Computed values

Calculations on LiTaTeO6 [Imma] with r2SCAN meta-GGA yield a heat of formation of -2.0 eV per atom.
With GGA-PBE, we obtain for InCrO3 [R3c] ((10-10) biaxial strain, ε = +1%) a lattice parameter c of 13.99 angstrom, a ρ of 6.264 g/cm³, a mean nearest-neighbour distance of 2.024 angstrom, a shortest O–X distance (X in the first shell) of 1.992 angstrom, a longest O–neighbour distance in the first coordination sphere of 2.300 angstrom and an out-of-plane strain ε⊥ for the (10-10) orientation of -0.839 %.
Calculations on WO3 [Pm-3m] (+0.5% biaxial strain in the (001) plane) with GGA-PBE (remark: doubtful) yield a directionally averaged hole effective mass (harmonic mean) of 1.782 m_e.
With GGA-PBEsol, we obtain for Zn3InGaO6 [R3m] (at 12 gigapascals) a directionally averaged hole effective mass (harmonic mean) of 0.988 m_e.
With GGA-PBEsol, we obtain for CsGaRe2O6 [P4/mmm] ((001) biaxial strain, ε = -2%) an electronic DOS in a window of about ±0.2 eV centered on the Fermi energy of 0.555 states/eV per atom, a DOS spin polarization near EF of -29.96 % and a mean in-plane stress (negative in compression) of -8.550 GPa.
Calculations on PdCo2NiSi8 [C2/m] with MACE-MPA-0 (machine-learned potential) yield a lowest q = 0 optical phonon frequency ν_opt (minus sign if imaginary) of 68.78 1/cm.
Calculations on hexagonal diamond (carbon) (at 8 gigapascals) with GGA-PBEsol yield a conduction-band effective mass of 0.37 m_e. Experimentally, C (diamond, Fd-3m) at ambient pressure has an electron mass of 0.386 m_e (single crystal, conductivity, time-resolved cyclotron resonance).
With PET-OMAD-S (machine-learned potential), we obtain for GePb5C5Sn [Cm] ((001) biaxial strain, ε = +1%) an atomic volume of 20 A^3/atom.
Calculations on HfSSe [P-3m1] with DFT-LDA yield a calculated minimum vertical band gap of 1.345 eV.
Calculations on GaN [P63/mmc] (at 3 GPa) with rVV10 yield an atomic volume of 15 A^3/atom. When GaN (P63mc) at ambient pressure is measured, the volume is 11.52 Å³/atom (diffraction).
With r2SCAN meta-GGA, we obtain for FeGa3 [P42/mnm] a ρ of 7.090 g/cm³, a mean nearest-neighbour distance of 2.352 angstrom, a unit cell dimension a of 6.186 angstrom, a lattice parameter c of 6.489 angstrom and a Fe-site bond length averaged over the 9 nearest neighbours of 2.447 angstrom. In the lab, it shows a = 6.262, c = 6.556 Å.
Calculations on InGaScAlO6 [Cm] (at 7.5 gigapascals) with GGA-PBE yield a unit cell dimension a of 12.64 angstrom, a lattice constant b of 3.180 angstrom, a lattice parameter c of 5.967 angstrom, a ρ of 5.047 g/cm³, a mean nearest-neighbour distance of 1.890 angstrom and a shortest O–X distance (X in the first shell) of 1.796 angstrom.